## Hf1 K2 Li2 S4 (space group C2/m)
r2SCAN meta-GGA results
V/N: 21.3 Å3/atom

## Hf3 O8 Zr1 (space group P-1)
DFT (PBEsol) results
V/N: 9.7 Å3/atom

## Hg2Mg5S4Se3 (space group R3m), +3% biaxial strain in the (11-20) plane
HSE06 hybrid DFT results
V/N: 25.9 Å3/atom

## Ag3 Te4 V1 (space group P-43m)
PET-OMAD-S (machine-learned potential) results
V/N: 31.9 Å3/atom

## AgInSeTe (space group R3m), +1.2% biaxial strain in the (0001) plane
DFT (PBEsol) results
V/N: 30.6 Å3/atom

## Al3 Ga1 P2 Sb2 (space group Amm2), under uniaxial strain of -1% in the [001] direction
r²SCAN+D3(BJ) results
V/N: 24.2 Å3/atom

## Co6 Fe1 Pd1 (space group Cmmm)
PET-OMat-S (machine-learned potential) results
V/N: 11.6 Å3/atom

## As2 O3 (space group P-421c)
DFT (PBEsol) results
V/N: 15.7 Å3/atom
measured: As2 O3 (P21/c): volume 15.74 Å³/atom (diffraction)

## YGaSnSi (space group P4/mmm)
SG4 results
V/N: 20.3 Å3/atom

## C6H18N8O6S2 (space group P-1)
SevenNet-0+D3(BJ) (machine-learned potential) results
V/N: 9.2 Å3/atom
measured: volume 9.19 Å³/atom (100 K, diffraction)

## As1 Ba1 Cd1 Na1 (space group P4/nmm)
DFT (PBEsol) results
V/N: 28.8 Å3/atom

## Ca1 O5 Rh1 Sr2 (space group Immm)
r2SCAN meta-GGA results
V/N: 14.3 Å3/atom

## Ge1 Mg2 O4 (space group Fd-3m)
WC results
V/N: 10.3 Å3/atom
measured: volume 10.01 Å³/atom (diffraction)

## F2 O1 Sb2 Sr2 Ti2 (space group I4/mmm), +0.75% (001) biaxial strain
PET-OMat-S (machine-learned potential) results
V/N: 20.4 Å3/atom

## Cr2 Fe1 S4 (space group Fd-3m)
DFT (PBEsol) results
remark: not the ground state
V/N: 16.4 Å3/atom
measured: volume 17.85 Å³/atom (diffraction)

## Al1 Ca5 Pb4 (space group P4/mmm)
HSE06 hybrid DFT results
V/N: 29.2 Å3/atom